DFT results

| crystal | symmetry | system | measured | theory | remark | result |
|---|---|---|---|---|---|---|
| TiBe$_{12}$ | I4/mmm | - | - | OFR2 | - | magnetic moment 0.00 μB per atom |
| B1 AgBr | - | - | bulk modulus = 40.5 GPa (rock salt, single crystal, 300 K, adiabatic, from single-crystal elastic constants, ultrasonic pulse) | vdW-DF3-opt2 | - | bulk modulus 48 GPa |
| hcp Hf | P6$_{3}$/mmc | - | volume = 22.38 Å³/atom (diffraction) | vdW-DF2 | - | volume 23.5 Å³ per atom |
| Cs2CdSn3Se8 | P212121 | on the r2SCAN+rVV10 structure | band gap = 2.16 eV (orthorhombic) | G0W0@HSE06 | - | calculated least direct gap 2.64 eV |
| Yb$_{2}$CdS$_{4}$ thiospinel | - | - | band gap = 2.4 eV (powder, 300 K, optical) | r2SCANh | - | calculated band gap 1.02 eV |
| scheelite-type PbWO4 | I41/a | - | volume = 15.04 Å³/atom (290 K, diffraction) | MS2 | - | volume 14.9 Å³ per atom |
| alpha-Na$_{3}$PS$_{4}$ | - | - | - | B3LYP | - | formation energy -1.03 eV per atom |
| tetragonal BiOBr | P4/nmm | - | - | PBE+D3 | without LO-TO splitting | highest zone-center phonon 451 cm⁻¹ |
| Zn$_{3}$In$_{2}$S$_{6}$ | P3m1 | - | a = 3.87, c = 18.9 Å (X-ray diffraction) | BEEF-vdW | - | lattice constant a 3.929 Å; lattice constant c 18.600 Å |
| rutile-type IrO$_{2}$ | - | - | volume = 10.68 Å³/atom (diffraction) | HSEsol | - | volume 10.3 Å³ per atom |
| rocksalt VO | Fm$\bar{3}$m | - | volume = 8.74 Å³/atom (diffraction) | PBE0 | - | volume 9.9 Å³ per atom |
| Ba$_{2}$SmInSe$_{5}$ | Cmc2$_{1}$ | - | - | MS2 | - | formation energy -1.74 eV per atom |
| L12 Pd$_{3}$Sn | - | - | - | DFT (r2SCAN) | - | cohesive energy 4.39 eV per atom |
| In$_{4}$(P$_{2}$S$_{6}$)$_{3}$ | P2$_{1}$/c | - | - | r2SCAN+rVV10 | - | lattice constant a 6.854 Å; lattice constant b 10.537 Å; lattice constant c 18.248 Å; cell angle β 107.34 degrees |
| diopside (CaMgSi2O6) | C2/c | - | - | HSEsol | - | electronic permittivity 2.81 |
| CoP2 | P21/c | - | a = 5.55, b = 5.54, c = 5.61 Å (powder, on the paper's own axes) | rev-vdW-DF2 | - | lattice constant a 5.533 Å; lattice constant b 5.535 Å; lattice constant c 5.604 Å; cell angle β 114.47 degrees |